Calculated properties

Formula; Space group; System; Theory; Remark; Result; observed
NaCl-type RbI; -; Te_{I}, sublattice concentration 1/16; MACE-MPA-0 (machine-learned potential); -; energy of substitution 1.8 eV; -
tetragonal ZrO2 (100) surface; -; slab thickness = 10.8 Å; r²SCAN; doubtful: the cells may differ in a second way, such as a distortion that only some of them made, so their differences needn't come from the stated change; EA 2.1 eV; ZrO2 (phase not stated): electron affinity 2.07 eV
beta-Ge3N4 (0001) surface; -; slab thickness = 4.7 Å; SevenNet-l3i5 (machine-learned potential); -; E_surf 2.0 J m-2; -
CsCNS; Pnma; (100) surface, 7.9 Å film; r²SCAN; -; "average nearest-neighbor distance 1.795 Å; distance between the top and bottom atomic planes of the slab 7.594 Å; shortest interatomic distance d_min 1.185 Å"; -
BiSI (010) surface; Pnma; slab thickness = 8.3 Å; PW91; -; calculated smallest valence-to-conduction band gap at the same k-point 2.147 eV; bulk BiSI (Pnma): smallest direct gap 1.63 eV (room-temperature photoluminescence peak)
SnSiC2; R3m; Al substituting for Si, 1 in 7; GGA-PBE; -; energy of substitution 0.6 eV; -
HfZrTi2O8; Pmm2; N_{O} (site 4 of 8), sublattice concentration 1/16; PBE0; -; "calculated energy of the lowest unoccupied state relative to the highest occupied state 2.878 eV; net spin magnetization integrated over the cell 1 Bohr magnetons; maximum site-projected spin moment 0.636 Bohr magnetons"; -
Ti5CN4; R-3m; Zr_{Ti} (site 1 of 3), 20% Zr-doped; GGA-PBEsol; -; density of states within about 0.4 eV of the Fermi energy 0.358 states/eV per atom; -
delta-Al3Ni2 (0001) surface; P-3m1; slab thickness = 4.9 Å; GGA-PBE; -; vacuum work function 4.4 eV; -
Fe6AsP2; P-6; -; GGA-PBEsol; -; magnetization M 1.0 μB/atom; -
TiO2; -; (110) film, about 10 Å thick, with S for the outermost O; GGA-PBEsol; -; "average nearest-neighbor distance 1.964 Å; out-of-plane distance between the outermost atoms 10.30 Å; nearest-neighbor distance between a substituted site and the rest of the film 2.362 Å"; -
Pt2SSe2Te; Pm; As_{Te}, 25% As-doped; r²SCAN; -; density of states within about 0.4 eV of the Fermi energy 0.222 states/eV per atom; -
Ge2InSbTe5; P3m1; V_{Sb}×, 36-atom simulation cell; optB88-vdW; doubtful; density of states within about 0.4 eV of the Fermi energy 0.315 states/eV per atom; -
BN; P-6m2; atomically thin sheet, 2L; LDA; -; calculated E_g 4.3 eV; BN (P-6m2): optical gap 5.83 eV (film, 1 layer, UV-vis absorption)
ordered Hf0.5Ti1.5N; Amm2; -; rev-vdW-DF2; doubtful: it includes the strain energy of another functional's geometry; E_f -1.4 eV/atom; -
NaGe3P3; Pmc21; S substituting for P (site 1 of 3), 1 in 12; GGA-PBE; -; "lattice constant a 3.719 Å; lattice constant b 8.488 Å; unit cell dimension c 10.46 Å; avg. dopant–NN distance (3 neighbors) 2.402 Å; change in cell volume per atom 0.403 %"; -
TiGeO4; Cmmm; -; GGA-PBEsol; -; E_f -2.4 eV/atom; -
Ga5AlSb6; P3m1; neutral Ga vacancy (site 1 of 5), 36-atom cell, from the pure elements; r²SCAN; -; formation energy 2.4 eV; -
α-MoSi2 (110) surface; I4/mmm; slab thickness = 4.6 Å; GGA-PBE; -; density of states within about 0.2 eV of the Fermi energy 0.716 states/eV per atom; -
SnGeSi10; Pm; -; GGA-PBEsol; -; "shear modulus (VRH average) 55.04 GPa; VRH Young's modulus 135.9 GPa; highest Γ-point phonon frequency of the simulation cell 498.6 1/cm; ΔE_mix vs. P2/m GeSi5 and P2/m SnSi5 -0.033 meV per atom; VRH Poisson's ratio 0.234; calculated Vickers hardness (empirical relation) 8.311 GPa"; -
ordered Ga0.75Al0.25P; Cm; -; GFN1-xTB (tight binding); -; mean atomic volume 22 Å3/atom; -
CdZnSSe; P3m1; As substituting for S (next to 3 Cd and 1 Zn), 1 in 8; GGA-PBE; -; "lattice constant a 4.105 Å; unit cell dimension c 13.71 Å; avg. dopant–NN distance (4 neighbors) 2.557 Å; change in cell volume per atom 0.765 %"; -
Cs2LiCl3; Cmcm; (110) surface, 12.6 Å film; PBE+D3; -; IP 5.5 eV; -
V2Cl; C222; (001) surface, 11.5 Å film; LDA; doubtful: it includes the strain energy of another functional's geometry; E_surf 4.4 J m-2; -
Ga5PAs2Sb2 (11-20) surface; R3m; slab thickness = 4.1 Å; HSE03; -; IP 5.4 eV; -
LiC; Immm; (010) surface, 7.2 Å film; HSE06@PBE; -; EA 3.2 eV; -
W2MoSi6 (100) surface; C2/m; slab thickness = 17.6 Å; rev-vdW-DF2; doubtful: it includes the strain energy of another functional's geometry; E_surf 2.7 J m-2; -
BAl3P4; Cc; -; GFN1-xTB (tight binding); -; mean atomic volume 19 Å3/atom; -
ZrS2; -; V_{S}× in a sheet, biaxial strain ε_∥ = -0.75%, cell size 36 atoms; GGA-PBEsol; -; "out-of-plane distance between the outermost atoms 3.155 Å; mean radial displacement of the defect's first coordination shell (positive outward) 0.385 Å; largest displacement magnitude among host-lattice atoms 0.387 Å"; -
WSeTe; -; atomically thin sheet; r²SCAN; -; "lattice constant a 3.433 Å; lattice constant b 5.923 Å; out-of-plane distance between the outermost atoms 3.751 Å"; -
BiSb3Se4Te2; Pm; atomically thin sheet, 1 layer thick; PET-MAD-S 1.6+D3(BJ) (machine-learned potential); -; cleavage energy E_cl 0.3 J m-2; -
Nb; Im-3m; neutral Nb vacancy, 32-atom cell, from the pure elements; rSCAN; doubtful: it includes the strain energy of another functional's geometry; formation energy 2.6 eV; Nb (bcc, Im-3m): vacancy formation energy 2.65 eV